formula, symmetry, functional, cell volume per atom [Å^3/atom], measured
Tb2Pt7In16, "Cmmm, no. 65", r2SCAN, 21.7, -
AuSe, "C2/c, no. 15", r2SCAN, 22.8, AuSe (C2/m): volume = 23.02 Å³/atom (diffraction)
YThAl6, P-6m2, r2SCAN, 20.5, -
Ba2Au3Al5, "Ibam, no. 72", r2SCAN, 22.9, -
V3W3Al2, "Pmm2, no. 25", r2SCAN, 14.6, -
CsUTiTe5, "Pmma, no. 51", r2SCAN+rVV10, 33.6, -
La5Ni2Al, "I4/mcm, no. 140", r2SCAN, 27.5, -
Li3Fe4CrO8, C2/m, r2SCAN+U, 9.4, -
La3NiPt2Zn3, P-62m, r2SCAN, 21.2, -
Hf3TaAl2C2, "P3m1, no. 156", r2SCAN, 15.9, -
high boracite (Mg3B7O13Cl), -, r2SCAN, 9.1, volume = 9.23 Å³/atom (diffraction)
MnRhPtIn, I-4m2, r2SCAN, 15.7, -